Simulation summary

1. tetragonal Al1 Ca2 Nb1 O6 in No. 87, lattice parameters set to Sr2AlNbO6 values: SevenNet-l3i5 (machine-learned potential) (remark: without LO-TO splitting) highest phonon wavenumber at q = 0 (without LO–TO splitting) 768 cm^-1
2. tetragonal Al2 La1 Mg1 in No. 123: GGA-PBEsol (remark: doubtful) ⟨vF⟩ 4.926 10⁵ m/s
3. Ruddlesden-Popper Sr2TiO4, +1% biaxial strain parallel to (110): SCAN+rVV10 volume 13.7 Å³ per atom [expt.: unstrained Sr2TiO4 (I4/mmm): volume 13.58 Å³/atom (diffraction)]
4. alpha-B, uniaxial strain ε = +1.5% along [11-20]: GGA-PBEsol strain energy per atom 2.006 meV/atom, uniaxial stress σ (positive in tension) 5.940 GPa
5. orthorhombic ordered In0.5Ga0.25Al0.25As in No. 25: r²SCAN (remark: without LO-TO splitting) highest phonon wavenumber at q = 0 (without LO–TO splitting) 360 cm^-1
6. cubic Mg1 Pd1 Te1 in No. 216: r²SCAN heat of formation -0.75 eV/atom
7. tetragonal Cu1 Pt1 W1 in No. 107: r²SCAN product of resistivity and electron mean free path along the c direction 17.65 10⁻¹⁶ Ω m²
8. HgGeS in P3m1: MS0 volume 24.1 Å³ per atom
9. B2 RhAl in Pm-3m, -1% biaxial strain in the (110) plane: r²SCAN crystal density 8.274 g/cm3, mean NN distance 2.553 angstrom, d_min(Al–first shell) 2.553 angstrom, distance from Al to its farthest first-shell neighbor 2.583 angstrom, strain perpendicular to the (110) plane 0.734 % [expt.: unstrained RhAl (Pm-3m): density 8.1 g/cm³ (X-ray)]
10. rhombohedral Sb4 Te3 in No. 166, at 1.5 GPa: rVV10 DOS within ~0.2 eV of EF 0.080 states/eV per atom
11. monoclinic ordered In0.25Ga0.75P0.75Sb0.25 in No. 6, shear strain of +6.75% between the [010] and [100] directions: r²SCAN calculated Eg^dir 0.212 eV
12. orthorhombic Bi1 Ga1 Se4 in No. 65: LDA volume 26.4 Å³ per atom